GW (G₀W₀@PBE) gives GaAl3N4 (space group P-4m2, #115) a theoretical smallest direct gap of 4.718 eV. Measurements on GaAl3N4 (alloy, P63mc) find a band gap of 5.2 eV (film, doped, 295 K, photoluminescence).